DFT results

PW91 gives Pb2ZrSnO6 [R3m] a calculated minimum direct band gap of 2.836 eV. rev-vdW-DF2 gives trigonal Sc2Ge2Te5 [P-3m1] (+1.2% uniaxial strain along [11-20]) a calculated minimum direct band gap of 0.747 eV. B3LYP predicts that monoclinic Sc2TaNbO8 [C2] has a calculated minimum direct band gap of 5.479 eV. AM05 gives CsLiSO [P3m1] a calculated minimum direct band gap of 1.103 eV. HSE06@PBE predicts that trigonal GeBi2Sb2Se7 [P-3m1] (remark: doubtful: the step to a band edge, which was taken from another method's bands, may not hold here) has a calculated minimum direct band gap of 0.258 eV. HSE06 predicts that Ba3In2O6 [I4/mmm] has a calculated minimum direct band gap of 2.851 eV. B3LYP+D3(BJ)-ATM gives rhombohedral Mg3Zn2O5 [R-3m] (-4.5% biaxial strain in the (0001) plane) a calculated minimum direct band gap of 4.594 eV. PBEsol predicts that rhombohedral Ge3Si7 [R3m] has a calculated minimum direct band gap of 0.928 eV. HSEsol predicts that a sheet of GeSb2Te4 has a calculated minimum direct band gap of 0.695 eV. r2SCAN predicts that monoclinic Y4O3S3 [P2/m] has a calculated minimum direct band gap of 1.206 eV. HSE06@PBE predicts that orthorhombic GeSe has a calculated minimum direct band gap of 1.418 eV. When it is measured, the smallest direct gap is 1.21 eV (orthorhombic layered, 300 K, photoreflectance). PBE predicts that zinc blende CuI (+1% biaxial strain in the (111) plane) has a calculated minimum direct band gap of 1.034 eV. Measurements on unstrained CuI (sphalerite, F-43m) find a band gap of 2.95 eV (298 K, direct). HSE06@PBE gives tetragonal GeSi5N8 [I-4] (+2% biaxial strain in the (110) plane) a calculated minimum direct band gap of 4.796 eV. PBEsol predicts that orthorhombic SnZrTi2O8 [Pmm2] has a calculated minimum direct band gap of 2.336 eV. HSE06@PBE predicts that monoclinic SbSe2 [C2/c] (remark: doubtful: the step to a band edge, which was taken from another method's bands, may not hold here) has a calculated minimum direct band gap of 0.678 eV. HSE06@PBE gives SnSi5Ge6 [P-4m2] (+3.38% shear strain between [110] and [001]) a calculated minimum direct band gap of 0.772 eV. HSE06@PBE predicts that perovskite CsCdF3 (+3% biaxial strain in the (111) plane) has a calculated minimum direct band gap of 6.020 eV. r2SCAN predicts that In3Ga2Sb5 [Cm] (-2.4% uniaxial strain along [100]) (remark: doubtful: the gap is so narrow that the bands may be crossed or inverted) has a calculated minimum direct band gap of 0.136 eV. r2SCAN gives monoclinic GeSi3 [Cm] a calculated minimum direct band gap of 0.810 eV. PBEsol predicts that InGa2Al2P5 [R3m] (+3% biaxial strain in the (11-20) plane) has a calculated minimum direct band gap of 0.772 eV. PBEsol gives InGaPAs [P3m1] (+1% biaxial strain in the (11-20) plane) (remark: doubtful: the gap is so narrow that the bands may be crossed or inverted) a calculated minimum direct band gap of 0.132 eV. PBEsol predicts that monoclinic Lu2AlGaO6 [Cm] (remark: doubtful) has a calculated minimum direct band gap of 1.840 eV. HSE03 gives trigonal SrGeMoO6 [P312] a calculated minimum direct band gap of 3.046 eV. r2SCAN gives trigonal Pb6SeTe5 [P-3m1] (+2% uniaxial strain along [11-20]) a calculated minimum direct band gap of 0.967 eV.